Computed values

Crystal & Symmetry & System & Theory & Average volume per atom [Å^3/atom] & lab value \\
\hline
orthorhombic MnCdGeO4 & #74 & -1.2% biaxial strain in the (001) plane & MACE-MPA-0 (machine-learned potential) & 13 & - \\
trigonal WSiGe & #153 & - & r2SCAN+D3(BJ)-ATM & 14 & - \\
InAlO3 & P63/mmc & at 6 GPa & PET-OMat-S (machine-learned potential) & 11 & - \\
stumpflite (PtSb) & - & -1% biaxial strain in the (11-20) plane & PET-OMAD-S (machine-learned potential) & 20 & unstrained PtSb (P63/mmc): volume 20.20 Å³/atom (diffraction) \\